Benchmark for Cs2Cu2P6O18·8H2O (P-1)

### Volume
| source | value | notes |
|---|---|---|
| r²SCAN | 11.47 Å³/atom | calculated |
| r2SCAN+U | 11.46 Å³/atom | calculated |
| experiment | 11.66 Å³/atom | diffraction |